At the r²SCAN+rVV10 level, the (010) surface of Ga2V2O7 (C2/m) (8.5 Å film) shows a calculated VBM–CBM gap of 0.23 eV. At the LDA level, a film, in (100) orientation, of intermetallic Ti₂MoAl₃ (thickness ≈ 8 Å, indices referred to the ordered cell, Si substituted for the outermost Al) shows a calculated VBM–CBM gap of 0.00 eV. According to HSE, the (100) surface of orthorhombic intermetallic TaV₄Ga₃ (No. 71) (8.5 Å thick layer) has a calculated VBM–CBM gap of 0.00 eV. According to r²SCAN, the (11-20) surface of Ti2RhN (R-3m) (8.7 Å film) has a calculated VBM–CBM gap of 0.00 eV. According to GGA-PBEsol, monoclinic Ba₃Sr₂SnS₆ (barium strontium tin sulfide) (No. 5) has a calculated VBM–CBM gap of 1.72 eV. According to HSE, the (010) surface of monoclinic AgITe (No. 12) (4.2 Å thick layer) has a calculated VBM–CBM gap of 0.73 eV. According to HISS, Ir2PdGa3 (P4/mmm) has a calculated VBM–CBM gap of 0.00 eV. According to HSE, a nanosheet of trigonal TiSnPtSe₆ (titanium tin platinum selenide) (No. 149) (thickness 1 layer) has a calculated VBM–CBM gap of 1.06 eV. According to HSE, tetragonal intermetallic ScTi₄Rh₅ (No. 123) has a calculated VBM–CBM gap of 0.00 eV. At the BEEF-vdW level, the (112̄0) surface of trigonal intermetallic BaLaPd₂Ga₂ (No. 164) (9.0 Å thick layer) shows a calculated VBM–CBM gap of 0.00 eV. At the HISS level, the (110) surface of tetragonal BiGa₂Ge (No. 122) (8.5 Å thick layer) shows a calculated VBM–CBM gap of 0.00 eV. According to HSE12, the (100) surface of monoclinic KLiZnTe₂ (potassium lithium zinc telluride) (No. 12) (6.0 Å thick layer) has a calculated VBM–CBM gap of 2.51 eV. At the HSE level, the (010) surface of CsKC2 (Pnma) (11.7 Å film) shows a calculated VBM–CBM gap of 3.39 eV. According to HSE, the (112̄0) surface of trigonal BaTlAs (barium thallium arsenide) (No. 156) (9.2 Å thick layer) has a calculated VBM–CBM gap of 1.10 eV. According to HSE, tetragonal La₃N₃Pd₂Si₂ (No. 139) has a calculated VBM–CBM gap of 0.00 eV. According to r²SCAN, monoclinic Cu₂ZnSnSe₄ (copper zinc tin selenide) (No. 5) (remark: doubtful: so small a gap may close between the k-points) has a calculated VBM–CBM gap of 0.09 eV. In experiments on Cu2ZnSnSe4 (tetragonal (kesterite or stannite), I-4), the band gap is 0.95 eV (300 K, spectroscopic ellipsometry). At the HSE level, the (100) surface of tetragonal intermetallic LaGaAl₃ (No. 107) (4.3 Å thick layer) shows a calculated VBM–CBM gap of 0.00 eV. At the HSE06+D3(BJ) level, a nanosheet of trigonal CSeTa₂Te (No. 156) (thickness 1 layer) shows a calculated VBM–CBM gap of 0.00 eV. According to HSE, the (001) surface of monoclinic IrPtGe₂ (iridium platinum germanide) (No. 11) (18.6 Å thick layer) has a calculated VBM–CBM gap of 0.00 eV. According to HSE, the (010) surface of orthorhombic intermetallic BaMgAuGa₂ (No. 44) (11.4 Å thick layer) has a calculated VBM–CBM gap of 0.00 eV. According to HSE, orthorhombic intermetallic ZrTi₂V₆Mn₃ (No. 71) has a calculated VBM–CBM gap of 0.00 eV. At the HSE level, the (110) surface of Nb3Ir4Zn (P4/mmm) (4.0 Å film) shows a calculated VBM–CBM gap of 0.00 eV. At the optPBE-vdW level, the (101̄0) surface of trigonal intermetallic Rh₂Pd₇ (No. 162) (16.3 Å thick layer) shows a calculated VBM–CBM gap of 0.00 eV. According to WC, a film, in (100) orientation, of CrP₂ (chromium phosphide) (approximately 7 Å thick, with Mo on the outermost Cr sites) has a calculated VBM–CBM gap of 0.00 eV. According to SG4, orthorhombic intermetallic Hf₃RhCo₂ (No. 65) has a calculated VBM–CBM gap of 0.00 eV. At the MGGAC level, the (101̄0) surface of hexagonal Sc₆RuP₂ (scandium ruthenium phosphide) (No. 189) (18.5 Å thick layer) shows a calculated VBM–CBM gap of 0.00 eV. At the TASK level, a nanosheet of rhombohedral Ca₂Cl₂S (No. 166) (thickness 1 layer) shows a calculated VBM–CBM gap of 5.25 eV. According to HISS+SOC, rhombohedral Ta₂RuCoSi₂ (tantalum ruthenium cobalt silicide) (No. 166) has a calculated VBM–CBM gap of 0.00 eV. At the HSEsol level, the (010) surface of monoclinic Li₂TiO₃ (lithium titanium oxide) (No. 15) (12.8 Å thick layer) shows a calculated VBM–CBM gap of 3.37 eV. At the GGA-PBEsol level, the (11-20) surface of SrCuSb (P63/mmc) (4.5 Å film) shows a calculated VBM–CBM gap of 1.08 eV. According to r²SCAN+D4, Rb2SbF5 (Cmcm) has a calculated VBM–CBM gap of 5.33 eV. At the HSE level, the (001) surface of orthorhombic intermetallic Zr₃Sn (No. 63) (5.1 Å thick layer) shows a calculated VBM–CBM gap of 0.00 eV. In the lab, bulk Zr3Sn (A15, Pm-3n) shows a band gap of 0 eV (a metal, no gap).